First-principles data

GaSbO4 [P21/c] was studied in r2SCAN+rVV10, where its E_f equals -1.9 eV/atom. GeLi2Te3 [Imm2, no. 44] was studied in HSE, where its E_f equals -0.6 eV/atom. GaPdSi [F-43m, no. 216] was studied in DFT-LDA, where its E_f equals -0.4 eV/atom. BiK [P212121, no. 19] was studied in r2SCAN+rVV10, where its E_f equals -0.5 eV/atom. Within r²SCAN, Nb2Ti [P-3m1, no. 164] is found to have an E_f of 0.0 eV/atom. BiCrS3 [R3c] was studied in r2SCAN+rVV10, where its E_f equals -0.7 eV/atom. Within r2SCAN+rVV10, N2ThZr [R-3m, no. 166] is found to have an E_f of -1.9 eV/atom. Ni20P6Zr3 [Fm-3m, no. 225] was studied in r²SCAN, where its E_f equals -0.6 eV/atom. Within r²SCAN, double perovskite Ba2O6SbSc is found to have an E_f of -3.0 eV/atom. Within optB86b-vdW, Br6HgPb2 [C2/m, no. 12] is found to have an E_f of -0.7 eV/atom. Within r2SCAN+rVV10, LiScIn2F6 [Fm-3m] is found to have an E_f of -3.0 eV/atom. Within r²SCAN, B4Zr3 [Immm, no. 71] is found to have an E_f of -0.9 eV/atom. Within r2SCAN+rVV10, AuCsZn2 [R3m, no. 160] is found to have an E_f of -0.2 eV/atom. Within r2SCAN+rVV10, Hg2AlSBr2 [C2/m] is found to have an E_f of -0.8 eV/atom. Within r²SCAN, Sr2CuSiH2 [R3m] is found to have an E_f of -0.5 eV/atom. Within GGA-PBEsol, CoSiTh [I41md, no. 109] is found to have an E_f of -0.7 eV/atom. Ga2MgP4 [I-42m, no. 121] was studied in r2SCAN+rVV10, where its E_f equals -0.2 eV/atom. As2Ca2Mn [Cmc21, no. 36] was studied in r²SCAN, where its E_f equals -1.2 eV/atom. niobium tetratelluride [P4/mcc, no. 124] was studied in optB86b-vdW, where its E_f equals -0.3 eV/atom. Within r2SCAN+D4, Zn2P2S6 [C2/m] is found to have an E_f of -0.5 eV/atom. Cl6DyIn2Li [R3, no. 146] was studied in r²SCAN, where its E_f equals -1.9 eV/atom. stephanite (Ag5S4Sb) was studied in HSE, where its E_f equals -0.2 eV/atom. CrNb4Te4 [I4/m, no. 87] was studied in r²SCAN, where its E_f equals -0.4 eV/atom. Within r²SCAN, CuP3Si6 [Imm2, no. 44] is found to have an E_f of -0.1 eV/atom. BaBi7Te2 [R-3m, no. 166] was studied in r2SCAN+rVV10, where its E_f equals -0.3 eV/atom. YbGa3 [I4/mmm] was studied in r²SCAN, where its E_f equals -0.4 eV/atom. ClHg3S4Sb [R3m, no. 160] was studied in r2SCAN+rVV10, where its E_f equals -0.3 eV/atom. half-Heusler LiCdAs [F-43m] was studied in r²SCAN, where its E_f equals -0.6 eV/atom. AlTc3 [P63/mmc, no. 194] was studied in GGA-PBEsol, where its E_f equals -0.1 eV/atom. SbSeI [Pnma] was studied in optB86b-vdW, where its E_f equals -0.3 eV/atom. In the lab, it shows a formation enthalpy of -77.31 kJ/mol (powder, 298 K, electromotive force). gallium oxybromide [Pmmn, no. 59] was studied in r2SCAN+rVV10, where its E_f equals -1.5 eV/atom. LiRh2Sb [F-43m, no. 216] was studied in r²SCAN, where its E_f equals -0.3 eV/atom.